Computed values

According to LDA, CuAsS (P-3m1) has a V/N of 18.5 Å³/atom. Experiment gives CuAsS (Pnma) a volume of 19.35 Å³/atom (298 K, diffraction).
At the r²SCAN+rVV10 level, Ba2Ag5SbSe5S (Cm) shows a V/N of 25.0 Å³/atom.
According to r2SCAN, TiZn (P4/mmm) has a V/N of 15.2 Å³/atom.
At the rVV10 level, ordered In0.5Al0.5P (I-42d) (+1.5% biaxial strain in the (001) plane) shows a V/N of 23.9 Å³/atom.
At the HSEsol level, CaPAs (P2_1/m) shows a V/N of 21.1 Å³/atom.
According to HSE06, strontium carbonate (SrCO3) (R3m) has a V/N of 13.1 Å³/atom. In the lab, SrCO3 (Pnma) shows a volume of 12.76 Å³/atom (diffraction).
At the PBEsol+D3 level, Sb2S2Te (R-3m) (-1.5% biaxial strain in the (0001) plane) shows a V/N of 24.9 Å³/atom.
According to r2SCAN, ordered In0.8Ga0.2Sb (Imm2) has a V/N of 33.9 Å³/atom.
According to PBEsol, A15 Nb3Pt (Pm-3n) has a V/N of 16.9 Å³/atom. Measurements on it find a volume of 17.16 Å³/atom (diffraction).
At the rSCAN level, LaPdSb (F-43m) shows a V/N of 26.6 Å³/atom.
At the HSE06 level, ordered GaSb0.5As0.5 (Cm) shows a V/N of 25.9 Å³/atom.
According to r2SCAN, ScIrGa (P-6m2) has a V/N of 16.7 Å³/atom.